Calculated properties

Within DFT (PBE), MoWTaN3 in P3m1 (-1% (0001) biaxial strain) is found to have a cell volume per atom of 10.4 Å³ per atom.
Within DFT (PBEsol), Hf2SnBaO6 in Pmm2 is found to have a cell volume per atom of 14.1 Å³ per atom.
Within DFT (PBEsol), HfTa2WC4 in R3m (-3% biaxial strain in the (0001) plane) is found to have a cell volume per atom of 10.6 Å³ per atom.
Sb2TeSe in P3m1 was studied in r²SCAN+rVV10, where its cell volume per atom equals 30.1 Å³ per atom.
ReVS2Te2 in P-6m2 was studied in PBE+D3(BJ), where its cell volume per atom equals 18.8 Å³ per atom.
AlIn3P2As2 in Cm (+1.5% (100) biaxial strain) was studied in DFT-LDA, where its cell volume per atom equals 25.3 Å³ per atom.
Cr2Mo2CN3 in P3m1 (+1.5% (10-10) biaxial strain) was studied in PET-OMat-S (machine-learned potential), where its cell volume per atom equals 9.5 Å³ per atom.
Within MACE-MPA-0+D3(BJ) (machine-learned potential), BiMgSbSe4 in C2/m (-1% uniaxial deformation along [100]) is found to have a cell volume per atom of 26.0 Å³ per atom.
Within DFT-LDA, MnVNP in Cc is found to have a cell volume per atom of 10.5 Å³ per atom.
Within PET-OMat-S (machine-learned potential), MnFe2Ni3 in P4/mmm is found to have a cell volume per atom of 11.3 Å³ per atom.
cubic calcium zirconium trioxide in Pm-3m was studied in rigid-ion Morse (force field), where its cell volume per atom equals 14.0 Å³ per atom. In the lab, CaZrO3 (Pm-3m) shows a volume of 12.99 Å³/atom (diffraction).
ZnHgTe2 in R3m was studied in r²SCAN+D3(BJ)-ATM+SOC, where its cell volume per atom equals 31.3 Å³ per atom.
Within DFT (PBE), V2Ca2O5 in Pbam (+2.4% uniaxial deformation along [100]) (remark: not the ground state) is found to have a cell volume per atom of 12.0 Å³ per atom.
FeIr3 in Pm-3m was studied in optB88-vdW (remark: not the ground state), where its cell volume per atom equals 14.1 Å³ per atom.
GeBi4Te7 in P-3m1 (+3% (0001) biaxial strain) was studied in rev-vdW-DF2, where its cell volume per atom equals 34.2 Å³ per atom.
Within DFT-LDA, InAlN2 in P3m1 is found to have a cell volume per atom of 12.7 Å³ per atom.
Within DFT (PBE), Ag2Lu in I4/mmm is found to have a cell volume per atom of 20.7 Å³ per atom.
Within DFT (PBEsol), CSi5 in Imm2 (under 2 GPa) is found to have a cell volume per atom of 16.0 Å³ per atom.
Within DFT (PBEsol), Co6FeMn in P4/mmm (-1.2% (100) biaxial strain) is found to have a cell volume per atom of 10.1 Å³ per atom.
Within PET-OMAD-S (machine-learned potential), Cs6OBr4 in R-3c is found to have a cell volume per atom of 41.3 Å³ per atom.
AlIn5As6 in Cm (+3% uniaxial deformation along [100]) was studied in r2SCAN meta-GGA, where its cell volume per atom equals 27.9 Å³ per atom.
yttrium metaborate in Ibam (-1.2% (100) biaxial strain) was studied in r2SCAN meta-GGA, where its cell volume per atom equals 9.6 Å³ per atom.
Ni5Fe2Mn in C222 (+3% (001) biaxial strain) was studied in MACE-MPA-0 (machine-learned potential), where its cell volume per atom equals 12.0 Å³ per atom.
half-Heusler SnPdZr (-1.5% (111) biaxial strain) was studied in DFT (PBEsol), where its cell volume per atom equals 20.6 Å³ per atom. In the lab, unstrained SnPdZr (F-43m) shows a volume of 21.05 Å³/atom (diffraction).